First-principles data

Q: What does BLYP give for BaEr$_{2}$CuO$_{5}$ (Er211) in Pnma?
A: The static permittivity is 23.8.
In the lab, BaEr2CuO5 (Pnma) shows a static permittivity of 13.5 (ceramic, at 11 GHz).

Q: What does GGA-PBE give for AgAsSe$_{2}$ in R$\bar{3}$m?
A: The volume is 21.9 Å³ per atom.
Measurements on it find a volume of 22.54 Å³/atom (diffraction).

Task: estimate the OFR2 result for antifluorite sodium selenide.
Answer: energy of formation -1.12 eV per atom
Experimentally, Na2Se (Fm-3m) has a formation enthalpy of -337.7 kJ/mol (298.15 K).

Task: estimate the SCAN result for Cu$_{3}$Bi$_{6}$S$_{10}$I in Pnma.
Answer: energy of formation -0.29 eV per atom

Q: What does r2SCAN0 give for CsBi$_{4}$Te$_{6}$ (cesium bismuth telluride) in C2/m?
A: The volume is 37.8 Å³ per atom.
When it is measured, the volume is 36.49 Å³/atom (293 K, diffraction).

Task: estimate the BLYP result for AlB2-type chromium diboride in P6/mmm.
Answer: longitudinal speed of sound 9.31 km/s, transverse speed of sound 5.64 km/s and Debye temperature 917 K
In the lab, it shows a Debye temperature of 726 K.

Q: What does GGA-PBE give for KCN (potassium cyanide) in Pmmn?
A: The volume is 23.6 Å³ per atom.

Task: estimate the DFT-LDA result for Si2ON2 in Cmc21.
Answer: energy of formation -1.97 eV per atom
When it is measured, the formation enthalpy is -925 kJ/mol (sinoite, 298.15 K).

Task: estimate the vdW-DF-cx result for GaTi$_{2}$ in P6$_{3}$/mmc.
Answer: net moment 0.00 μB per atom

Task: estimate the QSGW with the vertex result for BiO(IO$_{3}$) (bismuth oxyiodate) in Pca2$_{1}$ (on the r2SCAN+rVV10 structure).
Answer: calculated least direct gap 4.68 eV

Task: estimate the RPBE result for Hg$_{2}$Pt in P4/mmm.
Answer: volume 24.0 Å³ per atom
In the lab, it shows a volume of 21.33 Å³/atom (diffraction).

Q: What does r2SCAN+D4 give for Bi$_{2}$Sr$_{2}$O$_{5}$ in Pnma?
A: The volume is 18.7 Å³ per atom.

Q: What does GGA-PBEsol give for fcc nickel?
A: The bulk modulus is 231 GPa.
In the lab, it shows a bulk modulus of 176 GPa (fcc, commercial purity).

Q: What does r2SCAN+rVV10 give for Ag6Mo10O33 in P-1?
A: The volume is 13.0 Å³ per atom.
In experiments on it, the volume is 13.71 Å³/atom (diffraction).

Q: What does r2SCAN0 give for ZrGeTe4 in Cmc21?
A: The energy of formation is -0.67 eV per atom.

Q: What does GGA-PBEsol give for Cr$_{2}$SiO$_{4}$ (chromium(II) orthosilicate) in Fddd (remark: it relaxed far from the starting structure; in its own antiferromagnetic order)?
A: The net moment is 0.00 μB per atom.

Task: estimate the LAK, Reuss's bound, as under hydrostatic pressure result for Bi$_{2}$MnTe$_{4}$ (manganese bismuth telluride) in R$\bar{3}$m.
Answer: bulk modulus 24 GPa

Q: What does optB86b-vdW give for Heusler GaHfPd$_{2}$?
A: The lattice constant a is 6.378 Å.

Q: What does HSE06+D3 give for Cs$_{2}$CuCl$_{4}$ (cesium tetrachlorocuprate) in Pnma?
A: The net moment is 0.07 μB per atom.
Measurements on Cs2CuCl4 (I4/mmm) find a saturation moment per atom of 0.1457 μB (along c, 2 K, magnetometry).

Task: estimate the revPBE result for Nb$_{4}$GaS$_{8}$ in F$\bar{4}$3m.
Answer: lattice constant a 10.142 Å
In the lab, it shows a = 10.02 Å (X-ray diffraction).

Q: What does r2SCAN+D4 give for 8H hexagonal perovskite Ta$_{3}$Ba$_{4}$LiO$_{12}$?
A: The calculated least direct gap is 3.72 eV.

Task: estimate the G₀W₀@r2SCAN result for pyrite-type osmium disulfide in Pa$\bar{3}$ (on the r2SCAN structure).
Answer: calculated least direct gap 0.80 eV

Q: What does r2SCAN0 give for OsGe$_{2}$ (osmium digermanide) in C2/m?
A: The calculated least direct gap is 1.64 eV.

Q: What does r²SCAN give for cubic BaSnO3 in Pm-3m?
A: The cohesive energy is 5.20 eV per atom.

Q: What does GGA-PBE give for Gd3Ga5O12 in Ia-3d?
A: The longitudinal speed of sound is 6.06 km/s, the transverse speed of sound is 3.34 km/s and the Debye temperature is 480 K.
In experiments on Gd3Ga5O12 (Ia-3d), the longitudinal speed of sound is 6.4 km/s (garnet, single crystal, 293 K, Hill average of single-crystal constants, adiabatic, ultrasonic pulse), the transverse speed of sound is 3.528 km/s (garnet, single crystal, 293 K, Hill average of single-crystal constants, adiabatic, ultrasonic pulse) and the Debye temperature is 520 K.

Task: estimate the HSE result for heazlewoodite (nickel subsulfide).
Answer: energy of formation -0.38 eV per atom
Experiment gives it a formation enthalpy of -48.5 kcal/mol (heazlewoodite).

Task: estimate the GGA-PBEsol result for Tb$_{2}$Ba$_{3}$P$_{4}$S$_{16}$ in Pbcn.
Answer: lattice constant a 18.920 Å, lattice constant b 10.203 Å and lattice constant c 12.531 Å
As measured, it has a = 19.113, b = 10.261, c = 12.616 Å (293 K, diffraction, on the paper's own axes).

Task: estimate the HSE result for cubic scandium oxide.
Answer: calculated band gap 5.71 eV
In experiments on it, the band gap is 6.3 eV (bixbyite).

Task: estimate the RPBE result for beryllonite (sodium beryllium phosphate) in P2$_{1}$/c.
Answer: static permittivity 7.6

Q: What does HSE give for double perovskite lanthanum magnesium titanate?
A: The calculated band gap is 5.01 eV.

Task: estimate the RPBE result for BaDy2CuO5 in Pnma.
Answer: energy of formation -2.52 eV per atom

Q: What does HSEsol give for anglesite (lead sulfate) in Pnma?
A: The calculated least direct gap is 5.86 eV.